Task: estimate the HSE result for MgSi5 (space group P-6m2).
Answer: cell volume per atom 15 Å^3/atom

Task: estimate the rVV10 result for zinc-blende HgTe.
Answer: cell volume per atom 37 Å^3/atom
Measurements on it find a volume of 33.85 Å³/atom (diffraction).

Q: What does MACE-MPA-0 (machine-learned potential) give for HfMgB4 (space group P6/mmm) (1 + 1 superlattice)?
A: The cell volume per atom is 10 Å^3/atom.

Task: estimate the HISS result for V2Ru3 (space group I4/mmm).
Answer: cell volume per atom 13 Å^3/atom

Task: estimate the PET-OMAD-S (machine-learned potential) result for orthorhombic LaYO3 (space group Pnma) (at 6 GPa).
Answer: cell volume per atom 15 Å^3/atom

Task: estimate the MACE-MPA-0 (machine-learned potential) result for CdSnGeZnO4 (space group Pm).
Answer: cell volume per atom 16 Å^3/atom

Task: estimate the HSE result for Tl2Cu6Se3S (space group Cm).
Answer: cell volume per atom 20 Å^3/atom

Q: What does GGA-PBEsol give for Pb2O3 (space group P2_1/c) (uniaxial strain ε = +2% along [100])?
A: The cell volume per atom is 16 Å^3/atom.
When unstrained Pb2O3 (P21/c) is measured, the volume is 15.28 Å³/atom (diffraction).

Q: What does MACE-MPA-0 (machine-learned potential) give for WRh3 (space group P63/mmc)?
A: The cell volume per atom is 14 Å^3/atom.
In the lab, it shows a volume of 14.00 Å³/atom (diffraction).

Q: What does PET-OMat-S (machine-learned potential) give for K2CdO2 (space group I4/mmm)?
A: The cell volume per atom is 22 Å^3/atom.
In experiments on K2CdO2 (Pbcn), the volume is 19.20 Å³/atom (diffraction).

Q: What does GGA-PBEsol give for Mg3ZnSn2O8 (space group P-3m1)?
A: The cell volume per atom is 12 Å^3/atom.

Q: What does PET-OMat-S (machine-learned potential) give for ErCoZn (space group Imma)?
A: The cell volume per atom is 17 Å^3/atom.

Task: estimate the LDA result for As4Te3 (space group R-3m) (at 1.5 GPa).
Answer: cell volume per atom 24 Å^3/atom

Task: estimate the PET-MAD-S 1.6 (machine-learned potential) result for SrPbF6 (space group Fm-3m).
Answer: cell volume per atom 22 Å^3/atom
In experiments on SrPbF6 (P42/mmc), the volume is 15.20 Å³/atom (diffraction).

Task: estimate the r²SCAN result for ordered In0.5Ga0.5S (space group P2_1/m).
Answer: cell volume per atom 28 Å^3/atom

Task: estimate the r²SCAN+SOC result for Y2Ga2Se (space group R-3m).
Answer: cell volume per atom 22 Å^3/atom